With r²SCAN, we obtain for V2CO in R-3m (no spin) a volume per atom of 9.2 Å³ per atom. With HSE, we obtain for lutetium tellurate in P2<sub>1</sub>2<sub>1</sub>2 a computed electronic band gap of 5.09 eV. Calculations on Sm2VRh3Si4 in C222 with r²SCAN yield a volume per atom of 16.9 Å³ per atom. Calculations on Rb<sub>2</sub>BeCo<sub>2</sub>S<sub>4</sub> in P4<sub>2</sub>/nnm with r²SCAN yield a formation energy per atom of -0.97 eV per atom. With r²SCAN, we obtain for BeSbF<sub>5</sub> in P2<sub>1</sub> a total magnetic moment per atom of 0.00 Bohr magnetons per atom. With r²SCAN, we obtain for TcO(SO4) in C2/c a maximum local magnetic moment of 1.28 Bohr magnetons and a μ<sub>0M</sub> of 0.00 T. With r2SCAN+U, we obtain for Mn<sub>2</sub>TiTcO<sub>6</sub> in R3 a formation energy per atom of -2.35 eV per atom. With HSE, we obtain for CoBr<sub>2</sub>Cl<sub>2</sub> in P-3m1 a computed direct gap E<sub>g</sub>^dir of 1.46 eV. Calculations on Ag<sub>2</sub>FeSnSe<sub>4</sub> in Pmn2<sub>1</sub> with r2SCAN+rVV10 yield a volume per atom of 25.9 Å³ per atom. With r2SCAN+D4, we obtain for Y<sub>2</sub>GeI<sub>2</sub> in R-3m a volume per atom of 33.0 Å³ per atom. With GGA-PBE, we obtain for Nb<sub>5</sub>B<sub>12</sub> in P6/mmm a total magnetic moment per atom of 0.00 Bohr magnetons per atom. Calculations on CsFeO(SeO<sub>3</sub>) in P2<sub>1</sub> with GGA-PBE yield a formation energy per atom of -1.26 eV per atom. With PBE+U, we obtain for Cu<sub>2</sub>CoO<sub>3</sub> in Pmmn a total magnetic moment per atom of 0.00 Bohr magnetons per atom. Calculations on RaPb<sub>4</sub>WO<sub>8</sub> in P-4n2 with r²SCAN yield a volume per atom of 20.7 Å³ per atom. With r2SCAN+U+rVV10, we obtain for LiFe2Br6 in Pnnm a formation energy per atom of -0.91 eV per atom. Calculations on PbB<sub>2</sub>O<sub>3</sub>F<sub>2</sub> in Iba2 with GGA-PBEsol yield a volume per atom of 10.8 Å³ per atom. Calculations on MnUF<sub>7</sub> in Imma with r2SCAN+U yield a computed electronic band gap of 0.99 eV. With HSE, we obtain for FeMo(SO<sub>4</sub>)<sub>3</sub> in R-3 a computed electronic band gap of 1.45 eV. With r²SCAN, we obtain for Np<sub>2</sub>Ir<sub>2</sub>Si in I4/mmm a mass per unit volume of 14.84 g/cm3, a formation energy with respect to competing phases of 514 meV/atom, a cohesive energy per atom of 5.86 eV per atom and a N(E<sub>F</sub>) of 0.49 per eV per atom. With GGA-PBE, we obtain for Fe<sub>2</sub>NiGa in P4<sub>2</sub>/mmc a volume per atom of 11.9 Å³ per atom. When Fe2NiGa (Fm-3m) is measured, the volume is 12.07 Å³/atom (diffraction). With r2SCAN+rVV10, we obtain for Au3NbTe4 in P-3m1 (remark: the magnetic order is undecided) a total magnetic moment per atom of 0.00 Bohr magnetons per atom. With r2SCAN+rVV10, we obtain for SrMgGeF<sub>6</sub> in Pmn2<sub>1</sub> a volume per atom of 14.0 Å³ per atom. With HSE, we obtain for NaAgP<sub>2</sub>S<sub>6</sub> in F222 a computed electronic band gap of 2.76 eV. With GGA-PBE, we obtain for KNiFeF<sub>6</sub> in P4<sub>2</sub>/mmc a maximum local magnetic moment of 3.79 Bohr magnetons and a μ<sub>0M</sub> of 0.00 T. Calculations on LiGaSi in P-6m2 with r²SCAN yield a total magnetic moment per atom of 0.00 Bohr magnetons per atom. With r²SCAN, we obtain for RbInH<sub>2</sub> in I4<sub>1</sub>/amd a formation energy per atom of -0.21 eV per atom. With r2SCAN+D4, we obtain for Si2H6Te in Pnn2 a magnitude of the lattice energy of 48.3 kJ/mol. Calculations on Tl2ZrCl6 in Fm-3m with GGA-PBE yield a total magnetic moment per atom of 0.00 Bohr magnetons per atom. Calculations on NaScI<sub>4</sub> in Cmcm with HSE yield a computed electronic band gap of 3.87 eV. With GGA-PBE, we obtain for CeRh<sub>4</sub>In<sub>3</sub> in P4/mmm a formation energy per atom of -0.52 eV per atom. Calculations on KInSn<sub>2</sub> in P2<sub>1</sub>2<sub>1</sub>2<sub>1</sub> with r²SCAN yield a mass per unit volume of 5.07 g/cm3, a formation energy with respect to competing phases of -2 meV/atom and a cohesive energy per atom of 2.70 eV per atom. With r2SCAN+U, we obtain for Cs<sub>4</sub>Ni<sub>2</sub>Ti<sub>2</sub>O<sub>9</sub> in C2 a mass per unit volume of 5.02 g/cm3 and a formation energy with respect to competing phases of 162 meV/atom.